First-principles data

LiH (Fm-3m), on the r2SCAN structure / r2SCANh / calculated Eg^dir: 4.21 eV
cubanite (CuFe₂S₃) (Pnma, orthorhombic) / r2SCAN / E_coh: 4.23 eV per atom
Re2O7 (P212121) / r2SCAN+D3 (remark: D3 may have made this false) / formation enthalpy: -1.64 eV per atom [measured: formation enthalpy = -1241 kJ/mol]
matlockite-type BaClF (P4/nmm) / vdW-DF2 / K0: 43 GPa [measured: bulk modulus = 62 GPa]
CdI2-type GeI₂ / revPBE+D3 / lattice parameter a: 4.189 Å / c lattice constant: 6.789 Å [measured: a = 4.245 Å (CdI2 type)]
wurtzite OZn / PBEsol, harmonic, on the crystal relaxed again in that / highest Γ-point phonon frequency including LO-TO splitting: 537 cm-1 [measured: zone-centre LO phonon = 588 cm⁻¹ (wurtzite, 298 K, E1, Raman)]
AgI₃O₉Pd (P1̄, triclinic) / PBE+D3 / volume per atom: 15.6 A^3/atom [measured: volume = 15.61 Å³/atom (173 K, diffraction)]
calomel (ClHg), geometry from r2SCAN plus rVV10 nonlocal correlation / G0W0 from r2SCAN / calculated Eg^dir: 4.53 eV
TaCl5 (C2/m) / HSEsol / calculated band gap Eg: 4.07 eV
gray As (R3̄m, rhombohedral) / optB88-vdW / K0: 40 GPa [measured: bulk modulus = 63.1 GPa (298 K)]
FeSi2 (Cmce) / PBEsol / total magnetic moment per atom: 0.00 Bohr magnetons per atom
paratellurite (O₂Te), at the r2SCAN geometry / HSE06 / calculated Eg^dir: 4.22 eV [measured: smallest direct gap = 3.79 eV (alpha-O2Te (paratellurite), powder, diffuse reflectance spectroscopy)]